First-principles data

With DFT (r2SCAN), we obtain for beta-HPd a V/N of 8.7 Å³/atom. Measurements on it find a volume of 8.52 Å³/atom (diffraction).

With DFT (r2SCAN), we obtain for AgInS2 [R-3m] a V/N of 19.9 Å³/atom. As measured, AgInS2 (R-3m) has a volume of 19.76 Å³/atom (diffraction).

With DFT (r2SCAN), we obtain for Ca3CdPb2 [Cmmm] (no spin) a V/N of 29.1 Å³/atom.

With DFT (r2SCAN), we obtain for Eu2RhIr [Fm-3m] a V/N of 21.1 Å³/atom.

Calculations on F2MnO3S [P-1] with r2SCAN+U yield a V/N of 14.2 Å³/atom.

Calculations on F3LiMn [R3c] with DFT (PBE) yield a V/N of 11.5 Å³/atom.

With DFT (r2SCAN), we obtain for H6Mg2Ti [I4/mmm] a V/N of 9.2 Å³/atom.

With DFT (PBE), we obtain for Cs3Cr2Br3Cl6 [R3m] a V/N of 32.8 Å³/atom.

Calculations on Cr2F6Rb [Fm-3m] with DFT (r2SCAN) yield a V/N of 14.3 Å³/atom.

With DFT (r2SCAN), we obtain for LuY3 [Pm-3m] a V/N of 32.1 Å³/atom.

Calculations on CdF4Fe [P2/c] with r2SCAN+U yield a V/N of 13.2 Å³/atom.

With DFT (PBE), we obtain for Rb2Na2CdBi2 [R-3m] a V/N of 44.4 Å³/atom.

With r2SCAN+U, we obtain for Cs4F12Ni3 [P2/m] a V/N of 17.9 Å³/atom.

Calculations on CeO6ScY2 [P-1] with r2SCAN+U yield a V/N of 14.7 Å³/atom.

Calculations on CaNbO3 [P-1] with DFT (r2SCAN) yield a V/N of 13.0 Å³/atom.

Calculations on Cs2O3Ti [Cmcm] with r2SCANh yield a V/N of 23.3 Å³/atom.

With r2SCAN+rVV10, we obtain for AuI6Nb [C2/m] a V/N of 37.8 Å³/atom.

With DFT (r2SCAN), we obtain for gamma-Ge3N4 [Fd-3m] a V/N of 9.9 Å³/atom.

With DFT (r2SCAN), we obtain for MoO4W [P-1] a V/N of 11.1 Å³/atom.

Calculations on Bi3F2HO4 [P1] (spin polarisation off) with DFT (r2SCAN) yield a V/N of 14.5 Å³/atom.

With DFT (r2SCAN), we obtain for AsNpSe [P21/m] a V/N of 23.7 Å³/atom.

With DFT (r2SCAN), we obtain for Au2LiTa2W [C2/m] a V/N of 16.6 Å³/atom.

With DFT (r2SCAN), we obtain for BeOs3Si2Ta3 [P-62m] a V/N of 14.0 Å³/atom.

Calculations on CsLiO9W3 [P-6m2] with DFT (r2SCAN) yield a V/N of 13.3 Å³/atom.

Calculations on Ti2VIr [Fm-3m] with DFT (PBE) yield a V/N of 15.0 Å³/atom.

Calculations on CeIrGa [P4/nmm] with DFT (r2SCAN) yield a V/N of 21.5 Å³/atom.

With r2SCAN+rVV10, we obtain for AlH3O3 [Cm] a V/N of 7.4 Å³/atom. Experimentally, AlH3O3 (P21/c) has a volume of 7.39 Å³/atom (diffraction).

With DFT (PBE), we obtain for DyPdSn [Pnma] a V/N of 22.3 Å³/atom. When it is measured, the volume is 21.63 Å³/atom (diffraction).

With DFT (r2SCAN), we obtain for CoK2O3 [Cmcm] a V/N of 17.9 Å³/atom.

With DFT (r2SCAN), we obtain for Be2LiScSi2 [P-3m1] a V/N of 13.4 Å³/atom.

Calculations on MoO4Tl2 [C2] with DFT (r2SCAN) yield a V/N of 19.5 Å³/atom. As measured, MoO4Tl2 (P-3m1) has a volume of 19.68 Å³/atom (350 K, diffraction).

Calculations on MoO8V2 [P21/m] with r2SCAN+rVV10 yield a V/N of 12.9 Å³/atom. When MoO8V2 (Cmm2) is measured, the volume is 13.18 Å³/atom (diffraction).